DFT results

| Formula | Space group | Method | Remark | Result | expt. |
|---|---|---|---|---|---|
| epsilon-Cu3Sn | Cmcm | RPBE | - | volume 15 Å³/atom | volume = 14.27 Å³/atom (293 K, diffraction) |
| MnSiO3 clinopyroxene | - | PBE0 | - | calculated least direct gap 4.96 eV | - |
| half-Heusler TiCoSb | - | HSE06+D3 | - | bulk modulus 183 GPa | - |
| chromium boride (Cr5B3) | #140 | optB88-vdW | - | spin moment of Cr 0.00 μB | - |
| powellite (CaMoO4) | - | r2SCAN meta-GGA | - | energy of formation -2.7 eV/atom | formation enthalpy = -369.5 kcal/mol, or -2.671 eV/atom (298 K) |
| stibnite Sb2S3 | Pnma | r2SCAN+D3 | the highest of several in any direction | LO phonon at Γ 347 cm⁻¹ | - |
| monoclinic Ga2S3 | - | optB86b-vdW | - | lattice constant a 11.152 Å; lattice constant b 6.416 Å; lattice constant c 7.064 Å; cell angle β 121.03 degrees | a = 11.117, b = 6.404, c = 7.03 Å (powder, X-ray diffraction, on the paper's own axes) |
| LaFe4Sb12 | Im-3 | RPBE | - | bulk modulus 80 GPa | bulk modulus = 89 GPa (skutterudite, 298 K, 99% dense) |